{"compound": "monoclinic H8 Se3 Sr8 Te1", "space_group": "C2/m", "method": "HSE06 hybrid DFT", "remark": "doubtful", "hole effective mass (harmonic mean over directions) [m0]": 0.731}
{"compound": "PdNiGe", "space_group": "P-62m", "system": "(10-10) surface, 5.4 Å film", "method": "r2SCAN meta-GGA", "WF [eV]": 4.6}
{"compound": "CuN3C3H4Cl", "space_group": "P-1", "system": "neutral C interstitial, 24-atom cell", "method": "r²SCAN0", "remark": "doubtful: differences from other cells or methods may come from unequal k-meshes, smearings or other settings", "highest spin moment of any atom [μ_B]": 0.856}
{"compound": "tetragonal Br1 K5 O2 Pd1", "space_group": "P4/mmm", "system": "Br(Pd)[0], 36-atom supercell", "method": "DFT (PBEsol)", "total magnetic moment per cell [μ_B]": 0.962, "highest spin moment of any atom [μ_B]": 0.013}
{"compound": "trigonal B1 Ga1 P2", "space_group": "P3m1", "system": "B(Ga)[0] (site 1 of 2), 32-atom supercell, referenced to the pure elements", "method": "DFT (PBEsol)", "defect formation energy [eV]": -0.1}
{"compound": "tetragonal Ca1 La2 Zn1", "space_group": "P4mm", "method": "DFT (PBEsol)", "computed electronic band gap [eV]": 0.0}
{"compound": "tetragonal V5 W11", "space_group": "P4/mmm", "system": "Vac(W)[0] (site 1 of 4), supercell of 32 atoms, under tungsten-rich conditions", "method": "r²SCAN+rVV10", "defect formation energy [eV]": 4.5}
{"compound": "Ba2CoAgN", "space_group": "P4/mmm", "system": "B substituting for N, 1 in 6", "method": "r2SCAN meta-GGA", "lattice parameter a [Å]": 5.814, "cell length c [Å]": 3.585, "⟨dNN⟩ (dopant site, 2-fold coordination) [Å]": 1.921, "ΔV/V (per-atom volumes) [%]": 2.247}
{"compound": "YMn2Si2", "space_group": "I4/mmm", "observed": "ordered moment = 2.4 μB (for Mn, 80 K, neutron powder diffraction)", "method": "r2SCAN meta-GGA", "electronic density of states near the Fermi level (within about 0.4 eV) [states/eV per atom]": 0.533, "spin polarization near EF [%]": -25.58, "highest spin moment of any atom [μ_B]": 2.435}
{"compound": "monoclinic Mg1 Ni6 Ti5", "space_group": "C2/m", "system": "V(Ti)[0] (site 2 of 3), 24-atom supercell, referenced to the pure elements", "method": "WC", "remark": "doubtful: it includes the strain energy of another functional's geometry", "defect formation energy [eV]": 2.2}
{"compound": "tetragonal Pd1 Ru3 Sc4", "space_group": "P4/mmm", "method": "r2SCAN meta-GGA", "electronic density of states near the Fermi level (within about 0.4 eV) [states/eV per atom]": 0.534}
{"compound": "trigonal Ag2 Pd7", "space_group": "P-31m", "method": "EAM (force field)", "polycrystalline shear modulus in the Voigt-Reuss-Hill approximation [GPa]": 43.07, "Young's modulus E in the Hill approximation [GPa]": 119.2, "C11 [GPa]": 245.1, "C12 [GPa]": 143.4, "C13 [GPa]": 127.4, "C33 [GPa]": 249.1}
{"compound": "CoCu2", "space_group": "P2/m", "system": "(001) surface, 6.2 Å film", "method": "DFT (PBEsol)", "net spin moment [Bohr magnetons per atom]": 0.5}
{"compound": "Cd2ZnSe3", "space_group": "Cmc21", "system": "(110) surface, 4.1 Å film", "method": "MACE-MPA-0 (machine-learned potential)", "surface energy [J m⁻²]": 0.2}
{"compound": "WO3", "space_group": "P4/nmm", "system": "Ga substituting for W, 1 in 8", "method": "DFT-LDA", "remark": "doubtful: it includes the strain energy of another functional's geometry", "substitutional energy [eV]": 8.2}
{"compound": "(11-20)-oriented rhombohedral Cr1 In1 O2 surface", "space_group": "R-3m", "system": "6.0 Å slab", "method": "HSE06 hybrid DFT", "net spin moment [Bohr magnetons per atom]": 0.8}
{"compound": "(110)-oriented cubic Al1 Cl6 Fr2 K1 surface", "space_group": "Fm-3m", "system": "15.0 Å slab", "method": "DFT (PBEsol)", "surface energy [J m⁻²]": 0.2}
{"compound": "L12-ordered Fe3Pt", "system": "In(Fe), 1-in-24 replacement", "method": "HSE12", "remark": "doubtful: the cells may be in different spin or electronic states, so their differences needn't come from the stated change", "electronic density of states near the Fermi level (within about 0.4 eV) [states/eV per atom]": 0.296, "spin polarization near EF [%]": -43.87, "total magnetic moment per cell [μ_B]": 73.95}
{"compound": "Rh8Al", "space_group": "I4/mmm", "system": "neutral Rh vacancy (next to 1 Al and 11 Rh), 27-atom cell", "method": "r2SCAN meta-GGA", "avg. 1NN radial relaxation around the defect (+ outward, − inward) [Å]": -0.020, "maximum host-atom displacement Δr_max [Å]": 0.091}
{"compound": "tetragonal O4 Ta1 V1", "space_group": "I-4m2", "system": "Ni(V), 1-in-5 replacement", "method": "r2SCAN meta-GGA", "electronic density of states near the Fermi level (within about 0.4 eV) [states/eV per atom]": 0.153, "spin polarization near EF [%]": 93.27, "total magnetic moment per cell [μ_B]": 9}
{"compound": "cubic Ir1 Pt3", "space_group": "Pm-3m", "method": "r²SCAN+rVV10", "electronic density of states near the Fermi level (within about 0.4 eV) [states/eV per atom]": 1.329}
{"compound": "zinc aluminate spinel", "system": "Pd(Al), 1-in-8 replacement", "method": "DFT-LDA", "remark": "doubtful", "computed width of the largest electronic gap close to EF [eV]": 1.573}
{"compound": "tetragonal Cr1 V3", "space_group": "P4/mmm", "method": "DFT (PBEsol)", "average volume per atom [Å3/atom]": 12}
{"compound": "(110)-oriented tetragonal Mo1 Ni1 Ti2 surface", "space_group": "P4/mmm", "system": "6.6 Å slab", "method": "HSE06 hybrid DFT", "electronic density of states near the Fermi level (within about 0.2 eV) [states/eV per atom]": 0.700}
{"compound": "BaSr4Zn", "space_group": "P4/mmm", "method": "r²SCAN+SOC", "electronic density of states near the Fermi level (within about 0.4 eV) [states/eV per atom]": 1.144}
{"compound": "orthorhombic Ca1 O8 Te1 Zr2", "space_group": "Cmmm", "system": "Cl(O) (next to 1 Ca, 1 Te and 1 Zr), 1-in-16 replacement", "method": "HSE06 hybrid DFT", "remark": "doubtful", "computed width of the largest electronic gap close to EF [eV]": 2.056}
{"compound": "orthorhombic Ga2 Pd1 Y1", "space_group": "Cmcm", "method": "r2SCAN meta-GGA", "average volume per atom [Å3/atom]": 18}
{"compound": "Sr1 Zn2", "system": "(10-11)-cut slab, ≈14 Å thick, Sr → Eu substitution at the outermost Sr sites", "method": "r2SCAN meta-GGA", "electronic density of states near the Fermi level (within about 0.2 eV) [states/eV per atom]": 0.790, "spin polarization near EF [%]": 12.94, "highest spin moment of any atom [μ_B]": 6.982}
{"compound": "rhombohedral Al1 In1 P1 Sb1", "space_group": "R3m", "system": "In(Al)[0] (next to 3 P and 1 Sb), 32-atom supercell", "method": "r2SCAN meta-GGA", "computed occupied-unoccupied gap [eV]": 0.000}
{"compound": "cubic Ba2 Mg1 O6 Sb1", "space_group": "Fm-3m", "system": "Mn(Sb), 1-in-4 replacement", "method": "r2SCAN meta-GGA", "remark": "doubtful: the cells may be in different spin or electronic states, so their differences needn't come from the stated change", "electronic density of states near the Fermi level (within about 0.4 eV) [states/eV per atom]": 0.527}
{"compound": "hexagonal CsAlF4", "space_group": "P-62m", "system": "Sn substituting for Al, 1 in 6", "method": "PET-OMat-S (machine-learned potential)", "substitutional energy [eV]": 6.0}
{"compound": "tetragonal Cu2 Nb1 Zn3", "space_group": "P4/mmm", "system": "Cd(Zn) (14-fold site), 1-in-12 replacement", "method": "r2SCAN meta-GGA", "electronic density of states near the Fermi level (within about 0.4 eV) [states/eV per atom]": 0.340}